DFT results

Formula; Symmetry; System; lab value; Theory; Remark; Result
SrO; P63/mmc; -; SrO (Fm-3m): band gap 6.0 eV; evGW0@PBEsol; -; calculated electronic band gap 4.64 eV
YRhAu₂; I4/mmm, no. 139; -; -; GGA-PBEsol; -; "minimum optical phonon frequency ω_min at the Γ point (imaginary modes negative) 88.59 1/cm; basal-plane resistivity due to electron-phonon scattering at room temperature 16.51 μΩ cm; ρ_ph(300 K) along c 10.44 μΩ cm; EPC constant λ 0.136; electron mean free path λ (300 K) 20.46 nm"
hexagonal MoP; -; ε_biax = -1.5% in the (11-20) plane; unstrained MoP (P-6m2): highest zone-centre phonon 409 cm⁻¹ (single crystal, Raman at room temperature); GGA-PBEsol; without LO-TO splitting; highest-frequency Γ mode without LO–TO splitting 425 1/cm
Al₂GaSbAs₂; P1, no. 1; -; -; r²SCAN; -; ΔE_f -0.44 eV atom⁻¹
InTeS; Cmcm, no. 63; pressurized to 1.5 GPa; -; TM; -; V/N 25.1 Å3/atom
MgMnCo2; P4/mmm; -2.25% biaxial strain in the (001) plane; -; HSE03; doubtful: it relaxed to a cell whose proportions differ from the given one's by over 8%; "average DOS within approximately ±0.2 eV of the Fermi level 0.490 states/eV per atom; DOS spin polarization near E_F -38.97 %; largest atomic spin magnetic moment 4.071 μB; strain energy 5.154 meV atom⁻¹; half-trace of the in-plane stress tensor (compression negative) -2.357 GPa"
4H-ZnS; -; pressurized to 2.5 GPa; ZnS (4H, P63mc) at ambient pressure: band gap 3.85 eV; evGW@r2SCAN; -; calculated smallest valence-to-conduction band gap at the same k-point 4.202 eV
SnGe₃SeTe₃; Pm, no. 6; -1.5% equibiaxial strain in (001), other strain components zero; -; HSE; -; calculated smallest valence-to-conduction band gap at the same k-point 0.765 eV
TiPtHg; P4/nmm, no. 129; in the TiPtAu lattice; -; r²SCAN; -; "nearest-neighbor distance averaged over all atoms 2.659 angstrom; avg. NN distance at the Hg site (14 neighbors) 3.024 angstrom"
ordered LaSn₀.₂₅Ge₀.₇₅; Cm, no. 8; -; -; HSE12s; -; average DOS within approximately ±0.2 eV of the Fermi level 0.639 states/eV per atom
HfLu₂Au; P4/mmm, no. 123; -; -; HSE; without LO-TO splitting; highest-frequency Γ mode without LO–TO splitting 108 1/cm
MgCd3SeTe3; P3m1; +0.75% uniaxial strain along [11-20]; -; GGA-PBEsol; without LO-TO splitting; highest-frequency Γ mode without LO–TO splitting 261 1/cm
CoPd₃; P4/mmm, no. 123; ε_biax = -1% in the (001) plane; -; DFT-LDA; doubtful; mean Fermi velocity ⟨v_F⟩ 3.617 10⁵ m/s
KBe₄Sb₃; P4/mmm, no. 123; -; -; r²SCAN; -; "volumetric mass density 4.174 g/cm^3; nearest-neighbor distance averaged over all atoms 2.632 angstrom; lattice constant a 4.056 angstrom; c-axis length 10.65 angstrom; avg. NN distance at the Be site (9 neighbors) 2.751 angstrom"
2H-TaS2; P63/mmc; -1.5% uniaxial strain along [11-20]; unstrained TaS2 (P63/mmc): volume 19.18 Å³/atom (diffraction); r2SCAN+D3(BJ)-ATM; -; V/N 19.3 Å3/atom
NaLi₂AuI₄; I-42m, no. 121; -; -; WC; -; "second-order elastic constant C13 18.13 GPa; second-order elastic constant C33 18.52 GPa; second-order elastic constant C44 5.04 GPa; Poisson's ratio ν_H in the Hill approximation 0.447; longitudinal wave velocity of the polycrystalline aggregate 2.194 km s⁻¹; polycrystalline shear wave velocity 0.682 km s⁻¹"